compound, symmetry, case, expt., method, remark, result
Pd2ZrPb3, No. 42, -, -, PET-OMAD-S (machine-learned potential), -, formation energy from the elements -0.21 eV/atom
MgCdCoAs2O8, No. 1, "+1.6% biaxial strain in the (001) plane, other dimensions held", -, DFT (r2SCAN), -, largest local magnetic moment (spin contribution) 2.699 Bohr magnetons
Mg4RhAu, No. 65, -, -, hybrid DFT (HSE06), doubtful: it includes the strain energy of another functional's geometry, formation energy from the elements -0.45 eV/atom
Hf4SnSe6Te4, No. 156, -, -, SG4, -, D(E) averaged from about 0.4 eV below to about 0.4 eV above E_F 0.226 states/eV per atom
C2H4N2O2, No. 14, -, "a = 3.493, b = 6.195, c = 8.952 Å (single crystal, 100 K, single-crystal X-ray diffraction, on the paper's own axes)", HSE06+D3, -, unit-cell parameter a 3.501 angstrom; unit-cell edge length b 6.153 angstrom; c-axis length 8.867 angstrom; ρ_calc 1.655 g/cc; nearest-neighbor distance averaged over all atoms 1.100 angstrom; lattice angle β of the conventional cell 112.3 deg
Y2MnCu4As3, No. 115, -, -, DFT (r2SCAN), doubtful: it includes the strain energy of another functional's geometry, formation energy from the elements -0.60 eV/atom
MnGeSe4, No. 10, spins ferromagnetic, -, hybrid DFT (HSE06), -, calculated energy gap 0.00 eV
Mn2NiMoO6, No. 146, at 4 GPa, -, DFT (r2SCAN), "doubtful: the average over energy may be far from the value at the Fermi level itself, and can even change the other way", spin polarisation near the Fermi level -94.77 %